Computed values

wurtzite BP [P63mc, no. 186], (11-20) in-plane biaxial strain of +0.75% by GFN1-xTB (tight binding) => strain energy E_s 1.709 meV per atom, mean in-plane normal stress in the tension-positive convention 3.022 GPa
Heusler FeCo2Ge [Fm-3m], +0.8% uniaxial strain along [111] by r2SCAN => unit cell dimension a 5.711 Å, D_calc 8.784 g/cm³, mean nearest-neighbour distance 2.467 Å, minimum first-shell coordination distance d_min of Ge 2.467 Å, distance from germanium to the furthest atom in its first coordination sphere 2.490 Å, average transverse strain -0.187 % [experiment: unstrained FeCo2Ge (Fm-3m): a = 5.743 Å (powder X-ray diffraction)]
Ta2CSi [Pmn21] by r²SCAN+SOC => E_f -0.41 eV per atom
tetragonal SrPtTe [I41md, no. 109], with the lattice vectors of BaPtTe by HSE06 (remark: doubtful: the k-points may have missed a band edge, or a crossing of bands) => calculated electronic band gap 0.19 eV
trigonal KRhS2 [P-3m1, no. 164] by HSE06 => calculated E_g^dir 2.504 eV
Mg3CdS3Se [Cm] by PET-MAD-S 1.6 (machine-learned potential) (remark: without LO-TO splitting) => ω_max(Γ) 343 cm^-1
monoclinic Ba3NF3 [P21/m, no. 11] by PBEsol => E_f -2.67 eV per atom
KRbI2BrCl [P1] by HSE06 => highest Γ-point phonon frequency of the simulation cell 195.4 cm^-1, ΔH_mix relative to Rb2I2BrCl (Cm) and K2I2BrCl (Cm) 2.870 meV per atom
hexagonal TiIrP [P-62m, no. 189] by PET-MAD-S 1.6 (machine-learned potential) (remark: without LO-TO splitting) => ω_max(Γ) 420 cm^-1
wurtzite BN, (11-20) in-plane biaxial strain of -1% by PBEsol (remark: without LO-TO splitting) => ω_max(Γ) 1131 cm^-1 [experiment: unstrained BN (hexagonal, AA' stacking, P63/mmc): highest zone-centre phonon 1366 cm⁻¹ (Raman spectroscopy)]
Ti4NiZn [P4/mmm] by LDA => density of states within about 0.4 eV of the Fermi energy 0.893 states/eV per atom
Al4AsSb3 [R3m] by HSE06 => calculated electronic band gap 1.09 eV